Ba2CaC6O6N6 (R-3): calculated and measured properties

### Volume
| source | value | notes |
|---|---|---|
| r2SCAN | 12.36 Å³/atom | calculated |
| HSE06+D3 | 12.05 Å³/atom | calculated |
| experiment | 12.32 Å³/atom | 153 K, diffraction |